First-principles data

rhombohedral Ca2BiBr in #166 was studied in r2SCAN+rVV10, where its average volume per atom equals 32.2 Å3/atom.
β-KBiSe2 was studied in r2SCAN+rVV10, where its magnetic moment equals 0.00 μB per atom.
rhombohedral Ba2PCl in #166 was studied in r2SCAN+rVV10, where its average volume per atom equals 34.8 Å3/atom. Experimentally, it has a volume of 35.15 Å³/atom (diffraction).
Within DFT (r2SCAN), defect stannite zinc gallium selenide in #121 is found to have an ε_elec from r2SCAN of 6.84.
Within DFT (r2SCAN), orthorhombic Mg2VN3 in #36 is found to have a formation energy from the elements of -1.16 eV/atom.
rhombohedral YInSe2 in #166 was studied in DFT (r2SCAN), where its ε_elec from r2SCAN equals 8.51.
chalcopyrite AgGaS2 in I-42d was studied in DFT (r2SCAN), where its formation energy from the elements equals -0.63 eV/atom. In the lab, it shows a formation enthalpy of -302.8 kJ/mol, or -0.7846 eV/atom (298 K, EMF).
Within DFT (r2SCAN), orthorhombic Zn2VN3 in #36 is found to have an average volume per atom of 11.5 Å3/atom.
hexagonal Mn5Si3 was studied in DFT (r2SCAN), where its modulus of elasticity in shear equals 88 GPa and its Young's modulus (Y) equals 219 GPa.
Within hybrid DFT (HSE06), Ca2SbI in R-3m is found to have a calculated minimum direct energy gap of 2.17 eV.
rhombohedral LiBiSe2 in #166 was studied in DFT (r2SCAN), where its ε_elec from r2SCAN equals 10.59.
Within r2SCAN+rVV10, Rb2TiBr6 in Fm-3m is found to have a mass per unit volume of 4.13 g/cc, an E_compound − E_competing phases of -68 meV per atom and a cohesive energy per atom of 3.43 eV/atom.
Ag2ZnI4 in I-42m was studied in DFT (r2SCAN), where its ε_elec from r2SCAN equals 4.28.
Ca2AsBr in R-3m was studied in r2SCAN+rVV10, where its magnetic moment equals 0.00 μB per atom.
orthorhombic RhBi in #62 was studied in DFT (r2SCAN), where its bulk modulus equals 125 GPa.
Within r2SCAN+rVV10, rhombohedral Sr2BiCl in #166 is found to have a formation energy from the elements of -1.72 eV/atom.
Within hybrid DFT (HSE06), K2PtCl6-type rubidium hafnium chloride is found to have a calculated band gap of 5.41 eV.
RhSb in Pnma was studied in DFT (r2SCAN), where its bulk modulus equals 147 GPa.
Within r2SCAN+rVV10, rhombohedral Sr2SbI in #166 is found to have a modulus of elasticity in shear of 16 GPa and a Young's modulus (Y) of 40 GPa.
orthorhombic Ag2SiS3 in #36 was studied in hybrid DFT (HSE06), where its magnetic moment equals 0.00 μB per atom.
inverse Heusler Mn2CoSi in F-43m was studied in DFT (r2SCAN), where its modulus of elasticity in shear equals 116 GPa and its Young's modulus (Y) equals 283 GPa.
Within DFT (r2SCAN), chalcopyrite copper aluminum diselenide is found to have an average volume per atom of 21.6 Å3/atom. Experiment gives CuAlSe2 (I-42d) a volume of 21.54 Å³/atom (diffraction).
rhombohedral TlLuTe2 in #166 was studied in r2SCAN+rVV10, where its formation energy from the elements equals -1.15 eV/atom.
Ca2SbCl in R-3m was studied in r2SCAN+rVV10, where its magnetic moment equals 0.00 μB per atom.
tetragonal BeIn2S4 in #121 was studied in DFT (r2SCAN), where its ε_elec from r2SCAN equals 5.50.
Within r2SCAN+rVV10, Ba2SbI in R-3m is found to have a magnetic moment of 0.00 μB per atom.
tetragonal LaRh5Si2 in #139 was studied in DFT (r2SCAN), where its mass per unit volume equals 9.75 g/cc, its E_compound − E_competing phases equals 126 meV per atom, its cohesive energy per atom equals 5.79 eV/atom and its total density of states (TDOS) at EF equals 0.67 per eV per atom.
Within DD-r2SCANH with spin-orbit coupling, chalcopyrite CuAlS2 in I-42d is found to have a lowest direct band-to-band transition energy minus band gap in DD-r2SCANH of 0.00 eV.
SrCu2Sn2 in I4/mmm was studied in DFT (r2SCAN), where its magnetic moment equals 0.00 μB per atom.
rhombohedral ScInSe2 in #166 was studied in DD-r2SCANH with spin-orbit coupling, where its lowest direct band-to-band transition energy minus band gap in DD-r2SCANH equals 0.70 eV.
Sr2PBr in R-3m was studied in r2SCAN+rVV10, where its modulus of elasticity in shear equals 22.3 GPa and its Young's modulus (Y) equals 55 GPa.
tetragonal SrCu2Ge2 in #139 was studied in DFT (r2SCAN), where its bulk modulus equals 80 GPa.